crystal, symmetry, system, observed, theory, result
B2BiGaO6, C2, -, -, hybrid DFT (HSE06), volume per atom 15 Å^3/atom
ordered BaSe0.5S0.5, R-3m, -, -, r2SCAN+rVV10, heat of formation -2.4 eV atom⁻¹
NSiTi3, P4/mmm, -, -, DFT (r2SCAN), heat of formation -1.0 eV atom⁻¹
CuPd6Sb, Fm-3m, -, -, DFT (r2SCAN), heat of formation -0.2 eV atom⁻¹
LiBa4Sb3O12, Im-3m, -, -, DFT (r2SCAN), heat of formation -2.4 eV atom⁻¹
Ga7La3Ni4, C2/m, "(1 0 -1) surface, no spin", -, r2SCAN+rVV10, work function φ 4.1 eV
GeSbTe3, R3m, (0001) surface, -, r2SCAN+rVV10, E_surf 0.2 J m⁻²
zinc metasilicate ilmenite, -, -, "bulk modulus = 216 GPa (powder, static compression to 12 GPa)", DFT (r2SCAN), K_0 215 GPa
Mn3Ni, P-4m2, -, -, DFT (r2SCAN), volume per atom 13 Å^3/atom
FeGdNi4, Cmmm, -, FeGdNi4 (P6/mmm): saturation moment per atom = 0.542 μB, DFT (r2SCAN), maximum local magnetic moment 7.16 Bohr magnetons; net magnetization 0.39 T; magnitude of the spin polarisation of the Fermi-level density of states 42 %; energy of the lowest non-ferromagnetic order relative to the ferromagnetic state -33 meV per magnetic atom
PtSnZr6, Pm-3, -, -, DFT (r2SCAN), heat of formation -0.5 eV atom⁻¹
HfO12Si4Ti, C2, (1 0 0) surface, -, DFT (r2SCAN), ionization potential (IP) 8.4 eV